DFT (LDA) gives hcp Ag in P63/mmc, hexagonal (+2% biaxial strain in the (11-20) plane) a theoretical band gap of 0.00 eV. When unstrained Ag (Fm-3m) is measured, the band gap is 0 eV (a metal, no gap).
PET-OMat-S (machine-learned potential) predicts that TiIrPtNi in Pmmm has an average volume per atom of 13.9 Å³/atom.
DFT (r2SCAN) gives Cd2Si2P3As in C2 an effective mass of electrons of 0.34 m₀.
r2SCAN+rVV10 predicts that SrRh2P2 in P3221 has a theoretical lowest direct band-gap energy E_dir of 0.415 eV.
rVV10 predicts that BSCl in P21/m has a heat of formation of -0.74 eV atom⁻¹.
DFT-PBEsol predicts that VW3N4 in Amm2, orthorhombic has a calculated density of 14.15 g/cm^3, a nearest-neighbor distance averaged over all atoms of 2.132 Å, a unit-cell parameter a of 2.825 Å, a lattice constant b of 5.604 Å, a cell length c of 9.765 Å and an average distance from the V site to its 6 nearest neighbors of 2.130 Å.
mBEEF predicts that VNbCN in I41md has a heat of formation of -0.75 eV atom⁻¹.
DFT-PBEsol gives Zn2AgGa in P4/mmm an out-of-plane (c-axis) ρλ product of 8.385 10⁻¹⁶ Ω m².
PET-OMat-S (machine-learned potential) gives AgInGeTeS3 in P1 an arithmetic mean of the Voigt and Reuss shear moduli of 12.96 GPa, a modulus of elasticity (Hill average) of 33.69 GPa, a frequency of the highest optical mode at Γ in the computed cell of 353.5 cm^-1, a mixing enthalpy with respect to I-4 AgInGeS4 and I-4 AgInGeTe4 of 12.08 meV atom⁻¹, a VRH Poisson's ratio of 0.300 and a v_L (polycrystal) of 3.209 km/s.
HSE03 gives NiCo2Si2 in P3m1, trigonal a theoretical band gap of 0.00 eV.
hybrid DFT (HSE06) predicts that Si4GeC3 in P-43m, cubic (-0.8% biaxial strain in the (001) plane) has an average volume per atom of 12.5 Å³/atom.
PET-OMat-S (machine-learned potential) gives La2Ru4ZnSi3 in P-4m2, tetragonal an arithmetic mean of the Voigt and Reuss shear moduli of 43.41 GPa, a modulus of elasticity (Hill average) of 118.0 GPa, a stiffness matrix element C11 of 196.9 GPa, a stiffness matrix element C12 of 102.2 GPa, a stiffness matrix element C13 of 116.3 GPa and a stiffness matrix element C33 of 188.7 GPa.
optB88-vdW gives ZnInCd3 in Cm (on the lattice of ZnInGa3) a DOS within ~0.2 eV of E_F of 0.400 states/eV per atom.
PET-OMAD-S (machine-learned potential) predicts that Sc2Zn in I4/mmm, tetragonal has a K_0 of 64 GPa.
DFT-PBEsol gives CdHg5Se2Te4 in Cm, monoclinic (at 3 GPa) a minimum optical phonon frequency ω_min at the Γ point (imaginary modes negative) of 11.23 cm^-1.
EAM (force field) gives Co5Pt in Cmmm, orthorhombic an arithmetic mean of the Voigt and Reuss shear moduli of 54.89 GPa, a modulus of elasticity (Hill average) of 149.7 GPa, a VRH Poisson's ratio of 0.363, a v_L (polycrystal) of 4.676 km/s, a S-wave velocity of the polycrystalline material of 2.168 km/s and a Debye temperature from elastic constants of 321.1 K.
hybrid DFT (HSE06) predicts that MgVO3 in Cmcm, orthorhombic (-2% uniaxial strain along [001]) has a unit-cell parameter a of 5.258 Å, a lattice constant b of 10.16 Å, a cell length c of 5.113 Å, a calculated density of 2.996 g/cm^3, a nearest-neighbor distance averaged over all atoms of 1.813 Å and a distance from vanadium to the closest atom in its first coordination shell of 1.636 Å.
SOGGA predicts that RhPdCuAl in F-43m, cubic (at 12 GPa) has an average volume per atom of 12.3 Å³/atom.
DFT (LDA) gives Zr6AgGa in Pm-3, cubic a DOS within ~0.2 eV of E_F of 0.957 states/eV per atom.
rMS-RPBEl gives Ti3Co2Cu in P4/mmm, tetragonal (-3% biaxial strain in the (001) plane) a total magnetic moment per atom of 0.17 μB per atom.
hybrid DFT (HSE06) predicts that ZrS2 in Fd-3m has a theoretical lowest direct band-gap energy E_dir of 1.255 eV.
DFT-PBEsol gives geikielite (MgTiO3) in R-3 (+2% biaxial strain in the (11-20) plane) (remark: without LO-TO splitting) an ω_max(Γ) of 691 cm^-1. In the lab, unstrained MgTiO3 (R-3) shows a highest zone-centre phonon of 714 cm⁻¹ (powder, 293 K, Raman spectroscopy).
HSEsol+SOC predicts that CuBiOTe in P4/nmm, tetragonal (+0.75% uniaxial strain along [100]) has a theoretical lowest direct band-gap energy E_dir of 0.313 eV, a strain energy per atom of 0.353 meV atom⁻¹ and a uniaxial stress (tension positive) of 0.794 GPa.
DFT-PBEsol predicts that RbTe in Pbam, orthorhombic (remark: without LO-TO splitting) has an ω_max(Γ) of 157 cm^-1.
HISS predicts that FrInSe2 in R-3m, rhombohedral has an average volume per atom of 30.7 Å³/atom.
DFT-PBEsol gives Ga2Al3P3As2 in Imm2 (at 2 GPa) a theoretical band gap of 1.29 eV.
PET-OMAD-S (machine-learned potential) predicts that ordered Ge0.1Si0.9 in Imm2, orthorhombic has a Debye temperature from elastic constants of 522.0 K.
hybrid DFT (HSE06) predicts that CsCl3 in R-3m, rhombohedral (on the lattice of CsBr3) has a theoretical lowest direct band-gap energy E_dir of 4.074 eV.
rSCAN gives KRbGeAs2 in Ima2 a theoretical band gap of 1.13 eV.
PET-OMAD-S (machine-learned potential) gives PtAl4 in I4/mmm, tetragonal a stiffness matrix element C44 of 40.27 GPa, a VRH Poisson's ratio of 0.320, a v_L (polycrystal) of 4.887 km/s, a S-wave velocity of the polycrystalline material of 2.515 km/s and a Debye temperature from elastic constants of 336.9 K.
hybrid DFT (HSE06) gives Zn4S3Se in P-4m2 a theoretical band gap of 2.92 eV.
DFT-PBEsol predicts that Cd3Zn4Se7 in R3, rhombohedral (remark: doubtful) has a total (electronic + ionic) dielectric constant of 11.0.